Simulation summary

hcp Mg | HSEsol (remark: the same as without the splitting, since it has no polar mode) | highest phonon frequency as q → 0 including the nonanalytic term 264 cm-1
tantalum chloride (TaCl4) in C2/m | PBEsol | average volume per atom 26.8 A^3/atom; vs measured: volume = 24.57 Å³/atom (diffraction)
BaB6 in Pm-3m | PBEsol | formation energy per atom -0.44 eV per atom; vs measured: formation enthalpy = -79.6 kcal/mol (298 K)
zircon-type TbPO4 | LAK (remark: without LO-TO splitting) | highest-frequency Γ mode without LO–TO splitting 1049 cm-1; vs measured: highest zone-centre phonon = 1048 cm⁻¹ (295 K, micro-Raman)
half-Heusler MnIrSn | PBE | lattice constant a 6.145 angstrom; vs measured: a = 6.182 Å (diffraction)
Re2C in P63/mmc | r2SCANh | rigidity modulus μ of the isotropic aggregate 297 GPa | effective isotropic Young modulus Y 729 GPa | isotropic Poisson's ratio 0.225 | C11 800 GPa | C12 240 GPa | C13 217 GPa
CeCu2Si2 in I4/mmm | AM05 | formation energy per atom -0.62 eV per atom
Zr5Sn3 intermetallic in P6_3/mcm | r2SCAN+rVV10 | formation energy per atom -0.67 eV per atom; vs measured: formation enthalpy = -569.6 kJ/mol, or -0.7379 eV/atom (direct synthesis calorimetry)
Cd4As2I3 in Pa-3 | HSE06 | lattice constant a 13.189 angstrom; vs measured: a = 12.993 Å (diffraction)
KSb5S8 in Pc | revPBE+D3 | formation energy per atom -0.48 eV per atom
CdCl2-type NiI2 | rVV10 | μ_spin(Ni) 1.24 Bohr magnetons; vs measured: ordered moment = 1.6 μB (for Ni, 4.2 K, neutron diffraction)
cesium copper chloride (Cs2CuCl4) in Pnma | r2SCAN | rigidity modulus μ of the isotropic aggregate 4.72 GPa | effective isotropic Young modulus Y 12.7 GPa | isotropic Poisson's ratio 0.346 | C11 23.3 GPa | C12 6.9 GPa | C13 10.9 GPa
L12 ZrRh3 | r2SCAN | lattice constant a 3.930 angstrom; vs measured: a = 3.921 Å (Cu3Au type)
CeIn3 intermetallic in Pm-3m | MACE-MPA-0 (a learned potential that was trained on PBE), at its own relaxed structure and not DFT's | average volume per atom 26.1 A^3/atom; vs measured: volume = 25.80 Å³/atom (diffraction)
Ir3Ge7-type Mo3Sb7 | LDA | μ_spin(Mo) 0.00 Bohr magnetons
3C-SiC in F-43m | PBEsol | C33 390 GPa | C44 243 GPa | C66 243 GPa; vs measured: C44 = 256 GPa (β, single crystal, 298 K)
cesium yttrium mercury selenide (CsYHgSe3) in Cmcm | r2SCAN+D3 | lattice constant a 4.239 angstrom | b lattice parameter 15.890 angstrom | cell length c 11.051 angstrom; vs measured: a = 4.223, b = 15.839, c = 10.997 Å (153 K, diffraction, on the paper's own axes)
FeAl in Pm-3m | r2SCAN (remark: in its own antiferromagnetic order) | net magnetization 0.00 μB per atom
wurtzite ZnS, geometry: r2SCAN | an optimally tuned hybrid with spin-orbit coupling | calculated Eg (direct) 4.06 eV; vs measured: band gap = 3.91 eV (2H, 2 K, gap at Gamma)
chalcopyrite CdSiP2 | PBEsol | bulk modulus B0 83 GPa; vs measured: bulk modulus = 97 GPa (chalcopyrite)
TlSe-type TlS, geometry: r2SCAN-rVV10 | r2SCANh | calculated Eg (direct) 1.67 eV; vs measured: TlS (α-NaFeO2 type, R-3m): optical gap = 1.0 eV (normal conditions, approximate, optical absorption)
zinc chromium oxide (ZnCr2O4) in Fd-3m | HSEsol | average volume per atom 10.0 A^3/atom; vs measured: volume = 10.32 Å³/atom (298 K, diffraction)
V in Im-3m | BEEF-vdW | C33 264 GPa | C44 21.7 GPa | C66 21.7 GPa; vs measured: C44 = 42.6 GPa (cubic, single crystal, 293 K)
tetragonal TlSe in I4/mcm | HSE06 | formation energy per atom -0.34 eV per atom; vs measured: formation enthalpy = -61 kJ/mol, or -0.316 eV/atom (α, 298.15 K, electrochemical cell)
aluminum bromide (AlBr3) in P2_1/c | r2SCAN | average volume per atom 35.5 A^3/atom; vs measured: volume = 34.16 Å³/atom (293 K, diffraction)
CsAg5Te3 in P42/mnm | r2SCAN+D3 | lattice constant a 14.620 angstrom | cell length c 4.546 angstrom; vs measured: a = 14.67, c = 4.6 Å
beta-Cs2SO4 | r2SCAN | formation energy per atom -2.04 eV per atom; vs measured: formation enthalpy = -339.38 kcal/mol, or -2.1024 eV/atom (298 K)
gold selenide (AuSe) in C2/m | optB86b-vdW | lattice constant a 8.092 angstrom | b lattice parameter 3.744 angstrom | cell length c 6.429 angstrom | lattice parameter β 107.63 °; vs measured: a = 8.363 Å (powder X-ray diffraction, on the paper's own axes)
Ti3AlC2 in P63/mmc | r2SCAN+D4 (remark: the same as without the splitting, since it is a metal in r²SCAN+D4) | highest phonon frequency as q → 0 including the nonanalytic term 677 cm-1
cerium boride (CeB6) in Pm-3m | SCAN | lattice constant a 4.119 angstrom; vs measured: a = 4.139 Å (300 K, X-ray diffraction)
Ba2InSbSe5 in Cmc2_1, geometry: r2SCAN-rVV10 | G0W0@PBE | calculated E_gap 1.59 eV; vs measured: band gap = 1.92 eV (powder)
Pd2ZrIn intermetallic in Fm-3m | PET-MAD (a learned potential that was trained on r2SCAN), at its own relaxed structure and not DFT's | formation energy per atom -0.76 eV per atom